How well do first-principles methods describe C8H8N2OS (P-1)?

Volume
- calculated, r2SCAN+rVV10: 9.34 Å³/atom
- expt.: 9.84 Å³/atom (296 K, diffraction)